{"compound": "InGa4AlN6", "space_group": "Cm", "system": "(010) surface, 9.8 Å film", "method": "r2SCAN+D3(BJ)-ATM", "CBM depth below vacuum [eV]": 4.1}
{"compound": "Al4P2S3", "system": "(11-20) film, about 8 Å thick (on the ordered crystal's own axes)", "method": "r2SCAN+D3(BJ)", "workfunction [eV]": 5.7}
{"compound": "orthorhombic NbMoN2", "space_group": "Pmm2", "system": "neutral V_N (next to 2 Mo and 4 Nb), 32-atom cell, from the pure elements", "method": "PBE", "formation energy E_f [eV]": 2.4}
{"compound": "trigonal WMoS2Se2", "space_group": "P3m1", "system": "neutral V_Se (next to 3 W), 24-atom cell", "method": "PBE+D3(BJ)", "computed maximum gap around the Fermi energy [eV]": 0.404, "computed energy gap between occupied and unoccupied states [eV]": 0.404, "experiment": "WMoS2Se2 (alloy, P63/mmc): optical gap = 1.74 eV (nanostructure, UV-Vis absorbance)"}
{"compound": "tetragonal B2SbAs", "space_group": "P-4m2", "method": "PBE", "remark": "doubtful", "static dielectric constant κ": 11}
{"compound": "NbSSe", "system": "P_Se in a sheet, 25% P", "method": "PBEsol", "remark": "doubtful", "workfunction [eV]": 6.0}
{"compound": "BiI3-type vanadium tribromide", "system": "two-dimensional (2D) nanosheet, 2 layers", "method": "LDA", "computed band gap [eV]": 0.0}
{"compound": "tetragonal CsRb4Ca2As3", "space_group": "I4/mmm", "method": "PBE", "volume per atom [Å³ per atom]": 38}